First-principles data

With r2SCAN meta-GGA, we obtain for a (20$\bar{2}$1)-oriented Ta$_{2}$CdN$_{3}$ surface (space group P6$_{3}$/mcm) (remark: perhaps lowered by a distortion) a surface energy of 0.77 J/m².

With r2SCAN+rVV10, we obtain for a (201)-oriented ZrSb surface (space group P2$_{1}$3) a work function of 4.04 eV.

Calculations on Nb$_{3}$GeC (space group Cmcm) with r2SCAN meta-GGA yield a calculated band gap of 0.00 eV.

Calculations on Sc6ZnTe2 (space group P-62m) with r2SCAN, with independent particles yield a film's extinction coefficient k at 365 nm of 1.86 and a film's refractive index n at 365 nm of 2.16.

With HSE06 hybrid DFT, we obtain for Ba$_{5}$Sb$_{2}$O$_{2}$ (space group P4/mmm) a calculated least direct gap of 0.87 eV.

Calculations on a (001)-oriented PdHf$_{2}$Sb$_{3}$ surface (space group P$\bar{4}$m2) with DFT (PBEsol) yield a surface energy of 0.88 J/m².

Calculations on BaSiTeO$_{6}$ (space group P312) with r2SCAN meta-GGA yield a lattice thermal conductivity in its best direction at 300 K by the Boltzmann equation in r2SCAN of 10.60 W/(m K) and a rise in the lattice thermal conductivity in r2SCAN at 300 K with one isotope of each element of 1.29 %.

With r2SCAN meta-GGA, we obtain for zinc-blende gallium(III) phosphide a lattice thermal conductivity along a at 300 K by the Boltzmann equation in r2SCAN of 102.09 W/(m K), a lattice thermal conductivity along b at 300 K by the Boltzmann equation in r2SCAN of 102.09 W/(m K), a lattice thermal conductivity along c at 300 K by the Boltzmann equation in r2SCAN of 102.09 W/(m K), a free path beyond which half of the heat is carried at 300 K by the Boltzmann equation in r2SCAN of 729.9 nm, a mean lattice thermal conductivity with one isotope of each element at 300 K by the Boltzmann equation in r2SCAN of 113.06 W/(m K) and a share of the heat-carrying phonons' scattering that is by four-phonon collisions at 300 K by the Boltzmann equation in r2SCAN of 14.8 %. In experiments on it, the thermal conductivity is 77 W/(m K) (300 K, handbook value) and the thermal conductivity is 75.2 W/(m K) (300 K).

With r2SCAN+rVV10, we obtain for ordered ZnTe$_{0.8}$Se$_{0.2}$ (space group P3m1) a shear modulus of 25 GPa and a Young's modulus of 65 GPa.

Calculations on a (112)-oriented Pd$_{2}$LaSb$_{2}$ surface (space group P4/nmm) with r2SCAN meta-GGA yield a work function of 4.12 eV.

Calculations on Cu2VO3(AsO4) (space group Cc) with r2SCAN+U yield a bulk modulus of 83 GPa.

With r2SCAN meta-GGA, we obtain for Al$_{2}$Pd (space group Fm$\bar{3}$m) a shear modulus of 39 GPa and a Young's modulus of 105 GPa.

Calculations on a (112)-oriented chalcopyrite SnBeAs$_{2}$ surface (space group I$\bar{4}$2d) with r2SCAN+rVV10 yield a surface energy of 1.02 J/m².

With r2SCAN+rVV10, we obtain for a (10$\bar{1}$1)-oriented Cu$_{4}$SrAs$_{2}$ surface (space group R$\bar{3}$m) a work function of 3.85 eV.

Calculations on AlIn$_{2}$N$_{3}$ (space group Cmc2$_{1}$) with HSEsol, of the electrons alone, at long wavelengths yield a birefringence of 0.023 and a refractive index of 2.361.

Calculations on Al$_{4}$SiO$_{8}$ (space group C2/m) with r2SCAN meta-GGA yield an energy of formation of -3.20 eV per atom.

Calculations on OsSbTe (space group P2$_{1}$/c) with r2SCAN+rVV10 yield a net moment of 0.00 μB per atom.

Calculations on SrN2 (space group I4/mmm) with r2SCAN meta-GGA yield an energy of formation of -0.65 eV per atom.

With r2SCAN+rVV10, we obtain for a (100)-oriented AsTeSe$_{4}$ surface (space group C2/m) a work function of 5.55 eV.

With r2SCAN meta-GGA, we obtain for the (001) surface of LiCu2TaSe4 (space group P-42m) a surface energy of 0.26 J/m².

With r2SCAN+D4, we obtain for SiTeSe (space group P2$_{1}$/c) a lattice thermal conductivity in r2SCAN with dispersion forces at 300 K in the best direction of 2.2 W/(m K).

With r2SCAN+rVV10, we obtain for Ho6ZnS4 (space group Cmcm) a volume of 22.1 Å³ per atom.

With r2SCAN meta-GGA, we obtain for NaCu2O2 (space group Pnma) a density of 5.11 g/cm³, an energy above competing phases of -31 meV/atom and a cohesive energy of 3.91 eV/atom.

With r2SCAN with the coupling to phonons, we obtain for Ga$_{3}$LaSr (space group Cmcm) (spin-orbit: if heavy) a Sommerfeld coefficient γ in r2SCAN, with any correction for spin-orbit coupling of 14.04 mJ/(mol K²).